compound; symmetry; case; method; remark; result; measured
TaSbO₅; Pm; -; LDA; -; theoretical band gap 1.47 eV; -
ordered Sn₀.₃Si₀.₇; I4̄m2; Al-for-Sn substitution (next to 4 Sn), 6.67% Al substitution; r2SCAN; -; "lattice constant a 4.028 Å; lattice constant c 29.34 Å; mean distance from the doped site to its 4 nearest neighbours 2.611 Å; change in volume per atom -0.781 %"; -
AlN; -; (110) film, about 11 Å thick, with B for the outermost Al; HSE06; -; theoretical smallest direct gap 2.684 eV; -
Cd₅ZnS₃Se₃; P3m1; Sb-for-S substitution (next to 4 Cd), 1/9 substitution; PBE; doubtful: it includes the strain energy of another functional's geometry; substitution energy 2.40 eV; -
CrMnTe2; P4/mmm; -; PBE; -; net moment 2.14 μB/atom; -
Hf2Ti4C3N3; P1; neutral H interstitial, 24-atom cell, from the pure elements; PET-OMat-S (machine-learned potential); -; defect formation energy 1.27 eV; -
In₂Ga₄PSb₅; Pm; -; SevenNet-l3i5 (machine-learned potential); -; bulk modulus 37 GPa; -
InAlSe3; R32; -; PBEsol; -; volume 22.8 Å³/atom; -
C54 TiGe₂(100) surface; Fddd; 4.9 Å thick film; PBE; doubtful: it includes the strain energy of another functional's geometry; surface energy 0.98 J/m2; -
Sn2PtS3Se3; Cm; sheet, 2 layers; rVV10; -; theoretical band gap 0.80 eV; -
PbBr₂; P3m1; neutral Br antisite on the Pb site (site 2 of 3), 36-atom simulation cell, Br-rich chemical potentials; r²SCAN+rVV10; -; defect formation energy 0.01 eV; -
Si3C2Ge; I-4m2; (100) surface, 9.8 Å film; PBE; -; work function 4.60 eV; -
TaWMoN3; Pmn21; neutral Mo vacancy, 24-atom cell, from the pure elements; PBEsol; -; defect formation energy -0.63 eV; -
AlCu₃; -; (111)-oriented film, ≈8-Å-thick layer; PBE; -; work function 4.65 eV; -
B1 NaF; -; O-for-F substitution, 1/16 substitution; SevenNet-l3i5 (machine-learned potential); -; substitution energy 4.65 eV; -
AgAl₃(001) surface; C2/m; 4.8 Å thick film; PBEsol; -; work function 4.29 eV; -
Ga₄PN₃; P4̄3m; -; PBE; -; theoretical gap between filled and empty levels 0.000 eV; -
ordered W₀.₅Mo₀.₅S₀.₇₅Se₁.₂₅; P3m1; -; rVV10; -; "lattice constant a 3.300 Å; lattice constant c 25.77 Å"; -
ordered Hg₀.₅Zn₀.₅Te; P4̄m2; neutral Zn vacancy, 32 atoms per supercell, pure elements as reference; PET-OMat-S (machine-learned potential); -; defect formation energy 1.73 eV; -
Fe₃CoNi₂; Pmmm; Ga-for-Ni substitution, 1/12 substitution; r2SCAN; doubtful: it includes the strain energy of another functional's geometry; substitution energy -0.15 eV; -
WMo2; Fmmm; (001) surface, 6.7 Å film; PBE; -; "mean distance to the nearest neighbour 2.682 Å; distance between the film's outermost nuclei 4.328 Å; shortest distance between two atoms 2.682 Å"; -
NbSi₂; -; (0001)-oriented film, ≈13 Å thick, Nb → Mo substitution at the outermost Nb sites; LDA; -; work function 4.69 eV; -
Ta₂NbCN₂; Amm2; -; PBE; -; volume 11.8 Å³/atom; -
SiGe; P-3m1; (11-20) surface, 11.9 Å film, hydrogen-capped; revTPSS; -; ionization energy 4.52 eV; -
ZrSnTe4; -; neutral Te vacancy (next to 2 Sn and 1 Zr) in a sheet, 36-atom cell, from the pure elements; PET-OMAD-S (machine-learned potential); -; defect formation energy 0.52 eV; -
Fe₂CoPd(110) surface; P4/mmm; 3.8 Å thick film; PET-OMat-S (machine-learned potential); -; surface energy 1.97 J/m2; -
α-Ga4GeO8; C2/m; Si substituting for Ga (6-fold site), 1 in 8; PBE; -; substitution energy -0.38 eV; -
ZrSiO4; I41/amd; -; r2SCAN; doubtful: it includes the strain energy of another functional's geometry; energy of formation -3.46 eV/atom; formation enthalpy -2035 kJ/mol (powder, 298 K, oxide melt solution calorimetry)
CoNi₂Si₆(100) surface; I4/mmm; 7.6 Å thick film; PW91; -; density of states within about 0.2 eV of the Fermi level 0.266 states/eV per atom; -
WMo; Imma; (010) surface, 4.4 Å film; LDA; -; theoretical band gap 0.00 eV; -
Mg3SSeTe; Imm2; (100) surface, 10.7 Å film; r2SCAN; -; ionization energy 5.73 eV; -
PtCoO2; R-3m; -; PBEsol; doubtful; density of states within about 0.2 eV of the Fermi level 0.148 states/eV per atom; -